Crystal	Symmetry	Method	Result	expt.
silica (SiO2)	No. 4	r²SCAN	density ρ 2.05 g/cm³; energy relative to competing phases 12 meV/atom; cohesive energy E_c 6.46 eV atom⁻¹	SiO2 (phase not stated): density 2.6 g/cm³ (not fused silica); SiO2 (α-quartz, P3121): cohesive energy 1857 kJ/mol (298 K, atomisation enthalpy at 25 °C)
SrOsB	No. 123	r²SCAN	V/N 20.9 Å^3/atom	-
cubic UNi2Sn	-	r²SCAN	magnetization M 0.00 μB/atom	-
RbTlAu2S4	No. 128	HSE	E_f -0.39 eV atom⁻¹	-
NaLiFeO3	No. 15	r²SCAN+U	maximum atomic magnetic moment μ_max 3.23 μB; μ_0M_s 0.00 T; E(lowest non-FM order) − E(FM) -68 meV per magnetic atom	-
SrZn2	No. 139	r²SCAN	V/N 24.6 Å^3/atom	SrZn2 (Imma): volume 24.28 Å³/atom (diffraction)
Ag3MnF6	C2/m	r²SCAN+U	E_f -1.76 eV atom⁻¹	-
fluoborite (Mg3(BO3)F3)	-	r²SCAN	E_f -3.34 eV atom⁻¹	-